At the DFT (r2SCAN) level, KN5 [Cmcm] shows a V/N of 15.9 Å³/atom. At the DFT (r2SCAN) level, Zr3Ge2 [P4/mbm, #127] shows a ΔEf of -0.90 eV/atom. At the isotropic Eliashberg theory in r2SCAN level, Ta3Mo5 [Immm] shows a Tc (iso. Eliashberg, r2SCAN) of 0.0 K. According to r2SCAN+rVV10, ThBiTe [P4/nmm, #129] has a ΔEf of -1.09 eV/atom. According to DFT (r2SCAN), Rh3Y7 [P6_3mc, #186] has an elastic shear modulus of 21 GPa and a Young's modulus (Y) of 57 GPa. At the Boltzmann equation in r2SCAN+U level, Cu4Y8SrBa3O20 [Pm, #6] (remark: without scattering by spins) shows a lattice thermal conductivity anisotropy κ_max/κ_min at 300 K (r2SCAN+U) of 1.63, a lattice thermal conductivity along the least conductive direction at 300 K (r2SCAN+U) of 1.38 W/mK and a directionally averaged κL at 300 K (BTE, r2SCAN+U) of 1.78 W/mK. At the DFT (r2SCAN) level, RuGaO4 [Cmmm, #65] shows a V/N of 10.4 Å³/atom. In experiments on S (Fddd), the density is 2.07 g/cm³ (rhombic α, 293 K). According to HSE06+D3, α-S [Fddd, #70] has a calculated direct band gap of 3.29 eV, a crystallographic density Dx of 2.17 g cm⁻³ and an energy above the convex hull of competing phases of 0 meV per atom. At the hybrid DFT (HSE06) level, Sn7Ti3O20 [Cmmm, #65] (carriers: electrons) shows a smallest vertical energy difference, up to 5 eV, between the electron band and the next band near the conduction band edge in HSE06 of 0.23 eV. According to DFT (r2SCAN), ErNa3I6 [C2, #5] has a high-frequency dielectric constant of 3.49. At the strained cells' stresses (r2SCAN+rVV10) level, Zn2Sn2Sb3P [C2] (temperature: 900, bands: hse06, carriers: electrons, doping: 19) shows an input longitudinal modulus for the AMSET calculation of 96 GPa. At the DFT (r2SCAN) level, eta-carbide-type Zn3Zr3O shows an elastic shear modulus of 80 GPa and a Young's modulus (Y) of 199 GPa. According to hybrid DFT (HSE06), Ba2Sc2O5 [Ima2] has a calculated direct band gap of 4.21 eV and a calculated electronic band gap Eg with SOC included of 4.20 eV. According to r2SCAN+U, CuAsO4 [C2/c] has a compression modulus of 34 GPa. At the an optimally tuned hybrid (PBE-based, with a spin-orbit correction) level, SrAlBO3F2 [P-62c, #190] shows a min. direct gap minus Eg (optimally tuned hybrid DFT) of 0.03 eV. When LaNi5 (P6/mmm) is measured, the volume is 14.46 Å³/atom (diffraction). According to DFT (r2SCAN), CaCu5-type LaNi5 [P6/mmm] has a V/N of 14.0 Å³/atom. According to r2SCAN+rVV10, RuLaSi [P4/nmm, #129] has a total magnetic moment per atom of 0.00 Bohr magnetons per atom. In experiments on Sc2Se3O9 (P63/m), the volume is 15.68 Å³/atom (diffraction). According to r2SCAN+rVV10, Sc2Se3O9 [P6_3/m, #176] has a V/N of 15.2 Å³/atom. At the Kwant, on bands from r2SCAN with spin-orbit coupling level, NiK2P2 [Cmcm, #63] (plane: (0 0 1), donors: 5, acceptors: 5, bias: 0.3, permittivity: 12.7) (remark: with a chosen permittivity of 12.7) shows a tunnelling current density under 0.3 V reverse bias of 1.56 log₁₀ of A/cm². According to r2SCAN+rVV10, CsAsTe2 [P2_1/c, #14] has a crystallographic density Dx of 5.03 g cm⁻³, an energy above the convex hull of competing phases of 32 meV per atom and a cohesive energy Ec of 2.77 eV/atom. In experiments on B2O3 (phase not stated), the mean surface energy is 0.096 J/m² (solid). At the DFT (r2SCAN) level, the (010) surface of beta-B2O3 [Cmc21] shows a surface energy γ of 0.63 J m⁻². At the r2SCAN+rVV10 level, RbAlP [C2/m] shows a ΔEf of -0.59 eV/atom. At the DFT (r2SCAN) level, double perovskite ReMnCa2O6 [P2_1/c, #14] shows an elastic shear modulus of 64 GPa and a Young's modulus (Y) of 164 GPa. According to DFT (r2SCAN), Cd2GeS4 [I-42m] has a ΔEf of -0.64 eV/atom. At the strained cells' stresses (r2SCAN+rVV10) level, niningerite (MgS) shows an input longitudinal modulus for the AMSET calculation of 160 GPa. According to r2SCAN with the gap of HSE06, with independent particles, Na2TeO3 [P-3] has a film extinction coefficient at 532 nm of 0.00 and a n (film, λ = 532 nm) of 1.83. According to the Boltzmann equation for a metal (on r2SCAN's electron-phonon coupling, with PBEsol's spin-orbit correction), PtBa2 [R-3m, #166] has an electron mean free path λ at 300 K (r2SCAN, with any SOC correction) of 16.5 nm, a phonon-limited electrical resistivity at 300 K (r2SCAN, including any spin-orbit correction) of 26.13 uOhm cm, a r2SCAN square-wire resistivity ρ (w = 8 nm, T = 300 K, any SOC correction included) of 63.0 uOhm cm, a r2SCAN Drude scattering time τ of electrons at 300 K, including any SOC correction of 31.6 fs, a ρ_max/ρ_min over crystal directions of 1.23 and a phonon-limited electrical resistivity at 300 K in the lowest-resistivity direction of 24.48 uOhm cm. According to DFT (r2SCAN), Y3NiAl3Ge2 [P-62m] has an elastic shear modulus of 63 GPa and a Young's modulus (Y) of 153 GPa. According to an optimally tuned hybrid (PBE-based, with a spin-orbit correction), NbAs3O8 [Pc, #7] has a min. direct gap minus Eg (optimally tuned hybrid DFT) of 0.39 eV. According to r2SCAN with independent particles and HSE06's gap, at 589 nm, CdBe4Te5 [I-4m2] has an optical birefringence at λ = 589 nm (provided ħω is below the direct bandgap) of 0.062 and an index of refraction at λ = 589 nm (if hν is below the direct bandgap) of 2.84. According to DFT (r2SCAN), Sc2GeTe4 [R-3m, #166] has an elastic shear modulus of 16 GPa and a Young's modulus (Y) of 40 GPa. According to r2SCANh, Na2Te2O7 [Imma, #74] has a calculated direct band gap of 2.60 eV, a calculated electronic band gap Eg with SOC included of 2.60 eV, a crystallographic density Dx of 5.07 g cm⁻³ and an energy above the convex hull of competing phases of -52 meV per atom.